compound, space group, case, method, remark, result, measured
Ag3CuAl3, I4mm, "(110) surface, 10.5 Å film", r2SCAN+rVV10, -, DOS within ~0.2 eV of EF 0.242 states/eV per atom, -
Al2Cu5Si (100), I4/mmm, film 9.4 angstroms in thickness, r²SCAN, doubtful, DOS within ~0.2 eV of EF 0.364 states/eV per atom, -
AlPtMo5Ti, Pmm2, "neutral aluminum antisite on the titanium site, 32-atom host supercell", r²SCAN, -, mean outward relaxation of the nearest neighbours around the defect 0.008 Å; maximum host-atom displacement 0.061 Å, -
FeMnAs, P-62m, "germanium substitutional on arsenic (next to 6 Fe and 3 Mn), 1 of 9 replaced", r²SCAN, -, DOS within ~0.4 eV of EF 0.418 states/eV per atom; DOS spin polarization near EF -1.50 %; M_tot per cell 42.59 Bohr magnetons; largest local spin magnetic moment μ_spin 3.470 Bohr magnetons, -
In2AgMnSeS3, Cm, -, GGA-PBEsol, -, V/N 24.3 Å3/atom, -
Hg8Cd2SeS3Te6, Pm, -, Stillinger-Weber (force field), -, V/N 30.3 Å3/atom, -
InPdTi, P63/mmc, -, r2SCAN+D3(BJ), -, computed band gap Eg 0.00 eV, -
Al2NiSr, R-3m, -, HSE, -, DOS within ~0.2 eV of EF 0.598 states/eV per atom; average Fermi velocity 5.003 10⁵ m/s, -
Y3Al3In2N8, P2/m, -, HSE, -, computed band gap Eg 3.02 eV, -
GaSr2BaO4F, I4/mcm, "phosphorus substitutional on oxygen, 1 of 16 replaced", HSE, -, computed largest energy gap near the Fermi level 2.169 eV; computed energy gap between occupied and unoccupied states 2.078 eV; M_tot per cell 1 Bohr magnetons; largest local spin magnetic moment μ_spin 0.372 Bohr magnetons, -
V3Ag2S6Te, P-62m, "copper substitutional on silver, 1 of 6 replaced", optB88-vdW, doubtful: it includes the strain energy of another functional's geometry, substitution energy E_sub 0.36 eV, -
alpha-WB (100), I41/amd, film 6.2 angstroms in thickness, HSE, -, computed band gap Eg 0.00 eV, "bulk WB (I41/amd): band gap 0 eV (a metal, no gap)"